formula	space group	system	theory	remark	calculated lowest direct bandgap [eV]	experiment
Ba2SmInTe5	Cmc21	-	r²SCANh	4f levels left out	1.54	-
Cs3Nb2AsSe11	Cc	-	HSEsol	-	2.05	-
trigonal Te	-	-	HSEsol	-	0.67	band gap 0.33 eV
Ca2Mg5Si8O22(OH)2	C2/m	-	PBE0	-	7.60	-
monoclinic Li2CO3	-	-	AM05	-	5.26	optical gap 7.5 eV (roughly, between 7.1 and 7.6 eV by the onset's assumed shape, at 295 K, by reflection electron energy loss spectroscopy)
chalcopyrite CuGaTe2	-	-	revPBE	-	0.13	band gap 1.2 eV (chalcopyrite, 300 K)
thallium mercury sulfide (Tl2Hg3S4)	C2/c, no. 15	on the r2SCAN+rVV10 structure	HISS	-	2.62	-
Na3WO4Cl	P4/nmm, no. 129	-	HSE06	-	6.26	-
Na3Li(SO4)2·6H2O	R3c, no. 161	-	r²SCAN0	-	8.28	-
LaSbS2Br2	P2_1/c, no. 14	on the r2SCAN+rVV10 structure	G0W0@r²SCAN, plus r²SCAN's shift by spin-orbit coupling	-	3.52	-
2H-SnS2	P-3m1	on the r2SCAN+rVV10 structure	B3LYP	it relaxed far from the starting structure	3.08	smallest direct gap 2.88 eV (optical measurement)
eitelite Na2Mg(CO3)2	-	-	PBE0	-	7.50	-